Simulation summary

| Crystal | Space group | System | Method | Calculated band gap [eV] | measured |
|---|---|---|---|---|---|
| CoGaGe | No. 129 | - | HSE06 | 0.00 | - |
| Cs<sub>3</sub>SO<sub>4</sub>F | No. 215 | - | MS2 | 5.10 | - |
| CdAlSbSe | No. 160 | - | M06-2X | 3.33 | - |
| Li<sub>2</sub>GeF<sub>6</sub> | No. 162 | on the lattice of Li2SnF6 | PBEsol | 5.82 | - |
| Ti<sub>2</sub>CuPd<sub>5</sub> | No. 139 | - | r2SCAN | 0.00 | - |
| TiAuAl | No. 216 | on the lattice of ZrAuAl | PBE0 | 1.86 | - |
| Nb<sub>8</sub>V | No. 139 | - | r2SCAN | 0.00 | - |
| YPd<sub>2</sub>Al | No. 194 | +1.12% shear strain between [11-20] and [1-100] | HSE06 | 0.00 | - |
| ZrTa2W3 | P4/mmm | - | r2SCAN | 0.00 | - |
| K<sub>4</sub>NaAg<sub>3</sub>O<sub>4</sub> | No. 121 | - | r2SCAN | 0.72 | - |
| Zr<sub>2</sub>CS MAX phase | - | -1.5% biaxial strain in the (10-10) plane | HSE06 | 0.00 | unstrained Zr2CS (211 MAX phase, hexagonal, P63/mmc): band gap 0 eV (metallic, no gap) |
| MgSiPSb | No. 24 | on the lattice of MgSiPAs | GW (G0W0@r²SCAN) | 1.15 | - |
| YInSe2 | R-3m | - | HSE06 | 0.98 | - |
| Hg<sub>2</sub>Mg<sub>4</sub>SeTe<sub>5</sub> | No. 156 | -1.6% uniaxial strain along [11-20] | GW (G0W0@r²SCAN) | 0.75 | - |
| BaBe<sub>2</sub>PAs | No. 107 | - | WC+SOC | 0.00 | - |
| KCd<sub>2</sub>AlS<sub>4</sub> | No. 121 | - | DD-RSH-CAM | 3.08 | - |